DFT results

Rb$_{2}$LiIrBr$_{6}$ (P$\bar{3}$m1, No. 164) by vdW-DF2 → atomic volume 32 Å³ per atom
HfW$_{2}$N (P4/nmm, No. 129) by OFR2 → atomic volume 14 Å³ per atom
fluorite-type NiSi$_{2}$ by vdW-DF2 → enthalpy of formation 0.0 eV per atom [lab value: formation enthalpy -20.7 kcal/mol (CaF2 type)]
HfTi2SSe5 (P3m1) by rVV10 → average DOS within approximately ±0.2 eV of the Fermi level 0.234 states/eV per atom
BaCd2O3 (Immm) by HSE06 (remark: without LO-TO splitting) → top zone-centre optical mode 414 cm⁻¹
Sr$_{2}$Mn$_{2}$OTe$_{2}$F$_{2}$ (I4/mmm, No. 139) by PBEsol → lowest optical phonon frequency at Γ (imaginary shown as negative) 51.15 cm⁻¹
Zr$_{2}$Se (P6$_{3}$/mmc, No. 194) by PBEsol → atomic volume 21 Å³ per atom [lab value: Zr2Se (Pnnm): volume 19.91 Å³/atom (diffraction)]
Ti$_{2}$SO$_{2}$ (C2, No. 5) by r2SCAN → enthalpy of formation -2.4 eV per atom
SrNbNO2 (P4mm) by PBEsol (remark: without LO-TO splitting) → top zone-centre optical mode 781 cm⁻¹
B3 BeS, under biaxial strain of +2% in the (111) plane by r2SCAN → energy difference ΔE with respect to the unstrained lattice 7.991 meV per atom, ⟨σ$_{∥}$⟩ (tension positive) 4.388 GPa
CdAl$_{2}$Te$_{4}$ (P$\bar{4}$2m, No. 111) by PET-MAD-S 1.6 (machine-learned potential) (remark: without LO-TO splitting) → top zone-centre optical mode 349 cm⁻¹
ordered In$_{0.5}$Ga$_{0.5}$BP$_{2}$ (Amm2, No. 38) by BEEF-vdW → atomic volume 17 Å³ per atom